1. tetragonal ZnSe (space group P42/mnm), (100) in-plane biaxial strain of -1.5%: DD-RSH-CAM calculated min. direct gap 3.009 eV; vs lab value: unstrained ZnSe (zincblende, F-43m): band gap 2.82 eV (direct)
2. hexagonal RbAlAsH (space group P63mc): DD-r2SCANH calculated min. direct gap 3.412 eV
3. rhombohedral CdSiO3 (space group R-3): QSGW calculated min. direct gap 5.604 eV; vs lab value: CdSiO3 (P21/c): band gap 5.1 eV (powder, 10 K, synchrotron UV-VUV luminescence excitation edge)
4. GaSbO4 (space group C2/m): HSE06 calculated min. direct gap 3.337 eV